HSE06 gives NiCu11Ge3Sb (P21/m) a ρ of 8.71 g/cm³ and a decomposition energy ΔE$_{d}$ (compound minus competing phases) of 32 meV/atom. r2SCAN predicts that Y3ZnPO3F2 (P4/nmm) has a bulk elastic modulus of 111 GPa. r2SCAN gives BiKNa$_{11}$Nb$_{3}$O$_{16}$ (021) (Cm) a surface energy of 0.5 J/m². r2SCAN gives a neutral O vacancy defect in Al$_{3}$CuO$_{6}$ (R3) a vacancy-induced Δμ$_{tot}$ of 0.00 Bohr magnetons. HSE06 gives GeO$_{4}$W (C2/m) a theoretical band-gap energy of 1.1 eV. r2SCAN gives GaZr (Cmcm) a ρ of 6.94 g/cm³, a decomposition energy ΔE$_{d}$ (compound minus competing phases) of -53 meV/atom, an atomization energy per atom of 4.98 eV/atom and a DOS at E$_{F}$ of 0.54 per eV per atom. r2SCAN gives the H interstitial in Al$_{2}$B$_{2}$ReW (Amm2) an E$_{b}$ of one added H atom of -1.46 eV, a relaxation volume of one H interstitial of 2.9 Å3 and a net cell magnetic moment change ΔM for one added H atom of 0.00 Bohr magnetons. r2SCAN predicts that Ga$_{2}$Zn$_{7}$ (2$\bar{1}$$\bar{1}$1) (P$\bar{3}$1m) has a workfunction of 4.1 eV. r2SCAN gives MnNi$_{3}$ (I4/mmm) a bulk elastic modulus of 182 GPa. r2SCAN gives Al$_{2}$C$_{4}$HfSc$_{2}$ (R$\bar{3}$m) a V/N of 12 A^3/atom. r2SCAN predicts that AlNbO$_{6}$Pb$_{2}$ (110) (Fm$\bar{3}$m) has a surface energy of 0.9 J/m². r2SCAN gives BaMn4FeGe2Sb (P4mm) a ρ of 6.30 g/cm³, a decomposition energy ΔE$_{d}$ (compound minus competing phases) of 70 meV/atom, an atomization energy per atom of 3.67 eV/atom and a DOS at E$_{F}$ of 0.20 per eV per atom. r2SCAN predicts that Zr2NiSi4SbTe (P4/nmm) has a shear modulus of elasticity of 47 GPa and an E of 112 GPa. r2SCAN+rVV10 gives C$_{5}$F$_{2}$Y$_{2}$Zr$_{4}$ (R$\bar{3}$m) a V/N of 14 A^3/atom. r2SCANh predicts that AlCa$_{16}$La$_{7}$O$_{48}$Sb$_{8}$ (P1) has a theoretical minimum vertical gap between the valence and conduction bands of 4.60 eV and a ρ of 5.12 g/cm³. r2SCAN predicts that CrNbO$_{4}$ (I4$_{1}$md) has a theoretical band-gap energy of 1.9 eV. Experimentally, CrNbO4 (alloy, P42/mnm) has a band gap of 2.39 eV (UV-vis diffuse reflectance). r2SCAN gives AlB$_{6}$Co$_{6}$Ga (Cmcm) a V/N of 9 A^3/atom. HSEsol predicts that LiNiSb (F-43m) has a theoretical band-gap energy of 0.0 eV. r2SCAN+rVV10 predicts that B$_{4}$Hg$_{4}$Ti$_{3}$ (0001) (P$\bar{3}$m1) has a workfunction of 4.6 eV. r2SCAN+rVV10 gives RbSi2O3(AsO4) (P42/m) a ρ of 2.97 g/cm³, a decomposition energy ΔE$_{d}$ (compound minus competing phases) of 82 meV/atom and an atomization energy per atom of 5.40 eV/atom. r2SCAN+rVV10 predicts that Al$_{7}$As$_{7}$Ga$_{6}$MoSb$_{6}$Se (P1) has a heat of formation of -0.3 eV/atom. r2SCAN gives ScSe$_{3}$TlZn (R3m) a bulk elastic modulus of 52 GPa. r2SCAN gives the (10-11) surface of Nd3BeAlS7 (P63) a surface energy of 0.7 J/m². r2SCAN+rVV10 predicts that AgTe$_{2}$Y (P3m1) has a ρ of 5.99 g/cm³, a decomposition energy ΔE$_{d}$ (compound minus competing phases) of 31 meV/atom and an atomization energy per atom of 4.18 eV/atom. Experiment gives AgTe2Y (P3m1) a density of 6.6 g/cm³ (trigonal, CuScS2 type, X-ray). r2SCAN predicts that Ge$_{4}$Mo$_{7}$Si$_{12}$Ta (P4/mmm) has a net spin moment of 0.0 μ_B/atom. r2SCAN predicts that C$_{3}$Ta$_{2}$Zr$_{2}$ (101) (C2/m) has a workfunction of 3.7 eV. r2SCAN+rVV10 gives Ge$_{9}$Se$_{2}$ (P$\bar{3}$m1) a V/N of 23 A^3/atom. r2SCAN gives O$_{15}$Zr$_{8}$ (Pmm2) a ρ of 5.99 g/cm³. r2SCAN gives MoW$_{3}$ (110) (Fm$\bar{3}$m) a surface energy of 3.4 J/m². r2SCAN+rVV10 gives HgTe (P4$_{2}$/mnm) a ρ of 7.43 g/cm³, a decomposition energy ΔE$_{d}$ (compound minus competing phases) of 57 meV/atom, an atomization energy per atom of 1.73 eV/atom and a DOS at E$_{F}$ of 0.00 per eV per atom. In the lab, HgTe (F-43m) shows a cohesive energy of 1.6 eV per atom (298 K). In the lab, HgTe (zincblende, F-43m) shows a density of 8.2 g/cm³. r2SCAN+rVV10 gives the (101) surface of Sn(SO4)F2 (P21/c) (remark: about 0.7 eV less on a face of like energy) an ionisation energy I at the semilocal level of 10.91 eV and a χ (semilocal DFT) of 6.22 eV. HSE06 gives GeHfO$_{4}$ (P2$_{1}$/c) a theoretical minimum vertical gap between the valence and conduction bands of 5.31 eV.